First-principles data

We ran GGA-PBEsol on orthorhombic BaSrTiZrO<sub>6</sub> (space group Pmmm, no. 47) and found that its G<sub>H</sub> is 95.74 GPa and its VRH Young's modulus is 242.3 GPa.
We ran GGA-PBEsol on orthorhombic barium strontium hafnium oxide (Ba<sub>2</sub>SrHf<sub>3</sub>O<sub>9</sub>) (space group Cmmm, no. 65) and found that its calculated E<sub>g</sub> (direct) is 3.743 eV.
When cubic titanium chromium nitride (TiCr<sub>3</sub>N<sub>4</sub>) (space group Pm-3m, no. 221) is calculated with GGA-PBEsol (remark: not the ground state; doubtful), the elastic stiffness constant C<sub>11</sub> is 557.2 GPa, the Poisson's ratio (Hill) is 0.255 and the polycrystalline longitudinal elastic wave velocity v<sub>l</sub> is 8.828 km s⁻¹.
When rhombohedral intermetallic CoCu<sub>2</sub>Al<sub>2</sub> (space group R3m, no. 160) is calculated with GGA-PBEsol, the magnetic moment is 0.21 μB/atom.
When Hf4Nb (space group P-3m1) is calculated with GGA-PBEsol, the calculated E<sub>gap</sub> is 0.00 eV.
We ran SevenNet-0 (machine-learned potential) on orthorhombic hafnium vanadium titanium oxide (HfVTi<sub>2</sub>O<sub>8</sub>) (space group Cmmm, no. 65) and found that its atomic volume is 11.2 Å³ per atom.
We ran GGA-PBE on tetragonal titanium tantalum oxide (TiTaO<sub>4</sub>) (space group I-4m2, no. 119) (uniaxial [100] strain of -1%) and found that its calculated E<sub>gap</sub> is 0.00 eV.
We ran PET-OMAD-S (machine-learned potential) on monoclinic intermetallic WMo<sub>2</sub> (space group C2/m, no. 12) (-2% (001) biaxial strain) and found that its atomic volume is 15.2 Å³ per atom.
When Ti2CuAl (space group Cmmm) (+3.6% uniaxial strain along [100]) is calculated with r²SCAN, the average DOS within approximately ±0.2 eV of the Fermi level is 1.024 states/eV per atom, the mean carrier speed at the Fermi energy is 2.924 10⁵ m/s, the strain energy is 5.872 meV/atom and the uniaxial stress (+ tensile, − compressive) is 3.239 GPa.
When cubic thorium oxide (ThO<sub>2</sub>) (space group Fm-3m, no. 225) (-1% (001) biaxial strain) is calculated with PBEsol+D3(BJ)-ATM, the static ε<sub>r</sub> is 18.5. As measured, unstrained ThO2 (Fm-3m) has a static permittivity of 18.9 (298 K, at 300 kHz).
When rhombohedral potassium lutetium sulfide (KLuS<sub>2</sub>) (space group R-3m, no. 166) (-1.5% (10-10) biaxial strain) is calculated with r²SCAN, the static ε<sub>r</sub> is 10.6.
When tetragonal VSiC<sub>2</sub> (space group P-4m2, no. 115) is calculated with LDA, the electronic DOS g(E<sub>F</sub>) is 0.733 states/eV per atom, the mean carrier speed at the Fermi energy is 2.581 10⁵ m/s and the largest on-site spin moment is 0.217 Bohr magnetons.
When SiC (space group P63/mmc) is calculated with WC, the atomic volume is 8.5 Å³ per atom. In the lab, SiC (R3m) shows a volume of 10.33 Å³/atom (diffraction).
When cubic perovskite SrTiO<sub>3</sub> (uniaxial [111] strain of +0.8%) is calculated with GGA-PBEsol (remark: doubtful), the lowest zone-center optical phonon frequency (negative if imaginary) is -92.43 1/cm.
When a 2D sheet of MgFeClBr<sub>3</sub> is calculated with HSE03, the magnetic moment is 0.67 μB/atom.
We ran GGA-PBEsol on monoclinic intermetallic ZrTiCu<sub>2</sub> (space group Cm, no. 8) (uniaxial [001] strain of +1%) and found that its atomic volume is 15.2 Å³ per atom.
We ran PBE+D3(BJ) on Ga2SeS (space group P-6m2) (-2.4% uniaxial strain along [1-100]) and found that its mean lateral strain ε<sub>lat</sub> is 0.577 %.
We ran HSE06 on zinc-blende AlP (space group F-43m) (+1.6% biaxial strain in the (001) plane) and found that its calculated E<sub>gap</sub> is 2.18 eV. Experimentally, unstrained AlP (zinc blende, F-43m) has a band gap of 2.43 eV (298 K).
When InGaPSb (space group P3m1) (-1.2% biaxial strain in the (0001) plane) is calculated with GGA-PBEsol, the atomic volume is 26.4 Å³ per atom.
When SiSn (space group P3m1) (-1.5% biaxial strain in the (0001) plane, other dimensions held) is calculated with GGA-PBEsol (remark: doubtful: the gap is so narrow that the bands may be inverted), the hole effective mass m<sub>h</sub>* harmonically averaged over directions is 0.126 mₑ.
We ran TPSS on tetragonal lead strontium tantalum oxide (PbSrTa<sub>2</sub>O<sub>6</sub>) (space group P4/mmm, no. 123) and found that its atomic volume is 13.4 Å³ per atom.
When rhombohedral SnGeSi<sub>6</sub> (space group R3m, no. 160) is calculated with GFN1-xTB (tight binding), the lowest zone-center optical phonon frequency (negative if imaginary) is 60.35 1/cm.
We ran MACE-MPA-0 (machine-learned potential) on Se2MoO9 (space group Cmmm) (at 9 GPa) and found that its atomic volume is 12.9 Å³ per atom.
When SnCSi2O8 (space group C2) is calculated with GGA-PBE, the lowest zone-center optical phonon frequency (negative if imaginary) is 102.5 1/cm.
We ran GGA-PBE on tetragonal Hf<sub>2</sub>GeSiTe<sub>2</sub> (space group P-4m2, no. 115) (+2% (001) biaxial strain) (remark: doubtful) and found that its average DOS within approximately ±0.2 eV of the Fermi level is 0.208 states/eV per atom.
We ran rSCAN on hexagonal BN (-2% (0001) biaxial strain) and found that its calculated E<sub>gap</sub> is 4.27 eV. Measurements on unstrained BN (hexagonal, P63/mmc) find a band gap of 6.4 eV (approximate).
When monoclinic Ga<sub>3</sub>P<sub>2</sub>As (space group Cc, no. 9) (-3% (001) biaxial strain) is calculated with PET-OMat-S (machine-learned potential), the strain energy is 21.58 meV/atom and the average in-plane stress (σ<sub>xx</sub> + σ<sub>yy</sub>)/2 (tensile > 0) is -5.505 GPa.
When NaPb3 (space group P4/mmm) is calculated with r2SCAN+rVV10, the atomic volume is 28.6 Å³ per atom. Experiment gives NaPb3 (Pm-3m) a volume of 29.13 Å³/atom (diffraction).
We ran GGA-PBE on hexagonal intermetallic Co<sub>2</sub>PdNi (space group P-6m2, no. 187) and found that its unit-cell parameter a is 2.601 Å, its c-axis lattice parameter is 8.336 Å, its mass density is 9.623 g/cm3 and its average nearest-neighbor distance is 2.505 Å.
We ran HSE03 on trigonal Mn<sub>2</sub>PCl (space group P3m1, no. 156) and found that its largest on-site spin moment is 3.998 Bohr magnetons.
We ran GGA-PBE on monoclinic Ga<sub>4</sub>PAs<sub>3</sub> (space group Pc, no. 7) and found that its atomic volume is 23.3 Å³ per atom.
When Ti2PtCo (space group P4/mmm) is calculated with PET-OMat-S (machine-learned potential), the elastic stiffness constant C<sub>11</sub> is 183.6 GPa, the elastic stiffness constant C<sub>12</sub> is 186.9 GPa, the elastic stiffness constant C<sub>13</sub> is 141.5 GPa, the elastic stiffness constant C<sub>33</sub> is 210.9 GPa and the elastic stiffness constant C<sub>44</sub> is 33.76 GPa.